DFT results

crystal; symmetry; system; theory; result; experimental value
Na4Ni2O5; Fddd, #70; -; PBE+U; enthalpy of formation -1.36 eV/atom; -
Hg3SSeTe; P3m1, #156; -; PET-OMat-S+D3(BJ) (machine-learned potential); "VRH shear modulus G 12.30 GPa; isotropic Young's modulus in the Voigt–Reuss–Hill (VRH) scheme 33.82 GPa; elastic tensor component C11 61.34 GPa; elastic tensor component C12 38.48 GPa; elastic tensor component C13 32.80 GPa; elastic tensor component C33 77.08 GPa"; -
GaAlAs2; Cm, #8; -; r2SCAN; hole effective mass mh* harmonically averaged over directions 0.233 m₀; -
LiNbO3; Cc; at 12 GPa; LDA; cell volume per atom 9.5 A^3/atom; LiNbO3 (R3c) at ambient pressure: volume 10.62 Å³/atom (diffraction)